Simulation summary

## BiLaS$_{3}$ (space group P2$_{1}$/m)
r2SCAN+rVV10 results
volume: 26.0 Å³/atom

## lithium rhodanide (LiSCN) (space group Pnma)
r2SCAN+rVV10 results
volume: 14.6 Å³/atom

## InAg$_{3}$F$_{7}$ (space group Cm)
r2SCAN results
volume: 14.3 Å³/atom

## ErBiSe3 (space group P21/m)
r2SCAN+rVV10 results
volume: 29.3 Å³/atom

## Lu$_{2}$Ba$_{3}$O$_{7}$ (space group I4/mmm)
r2SCAN results
volume: 16.7 Å³/atom

## LaVO4 (space group P21/c)
r2SCAN results
volume: 13.9 Å³/atom
measured: volume = 13.90 Å³/atom (293 K, diffraction)

## Ba(PF6)2 (space group P-4m2)
r2SCAN+rVV10 results
volume: 14.7 Å³/atom

## Mo$_{2}$Sm$_{2}$C$_{3}$ (space group C2/m)
r2SCAN results
volume: 15.6 Å³/atom